Simulation summary

crystal  space group  case  theory  result  lab value
CsCl-type RuAl  -  -  optB88-vdW  bulk elastic modulus 199 GPa  bulk modulus 208 GPa
ε-TiO  -  -  WC  V/N 10.2 A^3/atom  TiO (Fm-3m): volume 9.11 Å³/atom (diffraction)
Si7C4Ge3  R3m, rhombohedral  at 0.5 gigapascals  LDA  DOS near E_F (about ±0.4 eV) 0.239 states/eV per atom  -
Cs2NaBiI6  P4/mmm, tetragonal  P4/mmm ordered phase, 33% dissimilar pairs  PET-OMat-S (machine-learned potential)  V/N 51.1 A^3/atom  -
Mn3RuGe4  R3, rhombohedral  at 4 gigapascals  GGA-PBE  unit cell dimension a 6.746 angstrom; cell parameter along the c axis 8.256 angstrom; crystal density 8.518 g cm⁻³; average nearest-neighbour interatomic distance 2.434 angstrom  -
Ga3PAsSb  Imm2  -  PET-MAD-S 1.6 (machine-learned potential)  bulk elastic modulus 62 GPa  -
WRuIr2O8  Cmmm, orthorhombic  (010) biaxial strain, ε = -1%  PET-OMat-S (machine-learned potential)  strain energy 4.498 meV atom⁻¹; average in-plane stress (tensile positive) -6.538 GPa  -
Ta2MoSi6  Immm, orthorhombic  -  GGA-PBEsol  DOS near E_F (about ±0.2 eV) 0.276 states/eV per atom  -